Task: estimate the anisotropic Eliashberg theory in r2SCAN result for V₃Mo₂Ru (space group Cmmm).
Answer: r2SCAN superconducting critical temperature from the anisotropic Eliashberg equations with any spin–orbit coupling (SOC) correction applied 0.0 K

Task: estimate the DFT-r2SCAN result for Ti4SnO10 (space group P-1).
Answer: density ρ 4.83 g cm⁻³, signed distance to the hull of all other phases (positive above) 30 meV per atom and energy of cohesion 6.36 eV atom⁻¹

Task: estimate the DFT-r2SCAN result for a (114)-oriented surface of Ca₂Pt₇HgP₃ (space group I4̄m2) (remark: perhaps lowered by a distortion).
Answer: surface formation energy 1.15 J/m2

Q: What does Boltzmann equation in PET-OMat, on a structure that the potential relaxed and DFT didn't give for alpha-manganese(II) molybdate (temperature: 300)?
A: The MLIP-predicted mean relative line width of the phonon modes at room temperature from the Peierls-Boltzmann equation is 7.43 %, the ratio of coherences' conductivity κ_C to total lattice thermal conductivity at room temperature (Boltzmann equation, machine-learned force field) is 34.34 %, the four-phonon scattering rate normalized to the total rate for heat-carrying phonons at room temperature (BTE with MLP force constants) is 22.6 % and the phonon MFP at 50% of cumulative κ_L at room temperature from the Boltzmann transport equation with an MLIP is 8.8 nm.

Experiment gives HgO (Pnma) a band gap of 2.19 eV (photoconductivity).
Task: estimate the HSE06+D3 result for cinnabar-type mercury oxide.
Answer: calculated band gap 2.69 eV

Q: What does DFT-r2SCAN give for Ba3O2Cl (space group P-3m1)?
A: The r2SCAN resistivity of a square wire of width 8 nm at room temperature is 68.0 micro-ohm cm.

Task: estimate the DFT-PBEsol result for In₂SnSe (space group I4̄2d) (carriers: holes, per-atom: 0.05).
Answer: critical temperature for superconductivity with p-type doping of 0.05 holes per atom 3.6 K, T_c (anisotropic, 0.05 holes/atom) 3.7 K, EPC constant λ for p-type doping of 0.05 holes/atom 0.81 and ħω_log at a doping level of 0.05 holes per atom 7.1 meV

Task: estimate the DFT-r2SCAN result for Zr5ZnSb3 (space group P63/mcm).
Answer: formation energy -0.81 eV atom⁻¹

Q: What does the bands' velocities (r2SCAN, with PBEsol's spin-orbit correction) give for Th₂In (space group I4/mcm)?
A: The plasma frequency ω_p (r²SCAN, with any spin-orbit correction) is 2.91 eV.

Task: estimate the r2SCAN+rVV10 result for HgGeS (space group P21/m).
Answer: net spin moment 0.00 Bohr magnetons per atom

Measurements on Cd4ZnTe5 (alloy, F-43m) find a band gap of 1.57 eV (300 K, optical transmission cut-on).
Q: What does DFT-HSE06 give for Cd4ZnTe5 (space group R3m)?
A: The calculated band gap is 1.51 eV.

Q: What does DFT-r2SCAN give for Mn₃Cu₁₃ (space group Im3̄m)?
A: The elastic shear modulus is 51 GPa and the modulus of elasticity is 137 GPa.

Q: What does rev-vdW-DF2 give for rucklidgeite (PbBi₂Te₄) (space group R3̄m)?
A: The net spin moment is 0.00 Bohr magnetons per atom.

Q: What does HSEsol give for cadmium carbodiimide (space group R3̄m)?
A: The net spin moment is 0.00 Bohr magnetons per atom.

Task: estimate the r2SCAN+rVV10 result for LiSiBO₄ (space group I4̄) (gap: HSE06, wavelength: 589, thickness: 500).
Answer: calculated Kane energy at the minimum direct band gap 2.65 eV

Task: estimate the DFT-PBEsol result for Sr3Mg4Ge4 (space group Immm).
Answer: resistivity of a square wire of width 8 nm at room temperature 89.5 micro-ohm cm

Task: estimate the AMSET without the carriers' screening of phonons (r2SCAN's bands fitted to HSE06's, with spin-orbit coupling) result for stannite-type Cu₂HgGeS₄.
Answer: μ_e (AMSET, 600 K) 148 cm²/Vs, AMSET-calculated power factor (PF) at 600 K, maximised over electron concentration 5.8 μW/(cm K²), AMSET-predicted Seebeck coefficient α at 600 K for 10¹⁹ cm⁻³ electron doping -173 μV K⁻¹, maximum n-type thermoelectric figure of merit at 600 K for an assumed κ_L 0.28, second-best-axis μ_n at 600 K computed with AMSET 148 cm²/Vs and inverse electron lifetime due to polar phonons in the impurity-free crystal at 600 K 60.3 per ps

Q: What does DFT-r2SCAN give for a (011̄)-oriented surface of α-gadolinium disilicate?
A: The surface formation energy is 1.16 J/m2.

Task: estimate the r2SCANh result for SrIn₂Se₄ (space group Fddd).
Answer: electronic contribution to the dielectric constant 5.70, min. optical phonon freq. (Γ point) 35 cm-1 and frequency of the highest optical mode at the Γ point (LO–TO splitting included) 252 cm-1

Task: estimate the r2SCANh result for Gd₃CuO₆ (space group P1̄).
Answer: calculated band gap 1.89 eV

Task: estimate the r2SCAN+rVV10 result for a (101)-oriented surface of Zn₂GeTe₄ (space group I4̄2m).
Answer: VBM depth below vacuum 5.39 eV

Q: What does DFT (LDA) give for Heusler Ru2MnGa (space group Fm-3m)?
A: The reflectivity at 58.4 nm (TDDFT) is 17.7 %, the reflectivity at 30.4 nm (TDDFT) is 0.60 %, the TD-DFT optical penetration depth δ_p at λ = 58.4 nm is 6.7 nm and the TD-DFT optical penetration depth δ_p at λ = 30.4 nm is 22.0 nm.

Task: estimate the DFT-PBEsol result for Sr7In3O2 (space group Cmmm).
Answer: average volume per atom 27.6 Å³ per atom

Q: What does Boltzmann equation in r2SCAN give for KV₃O₇ (space group C2/m) (remark: without scattering by spins)?
A: The ratio of κ_L in the most conductive direction to that in the least conductive at room temperature (Boltzmann transport, r²SCAN) is 4.39, the lowest directional κ_L at room temperature (r2SCAN) is 0.94 W/mK and the orientation-averaged phonon thermal conductivity at room temperature from r²SCAN Boltzmann transport calculations is 2.55 W/mK.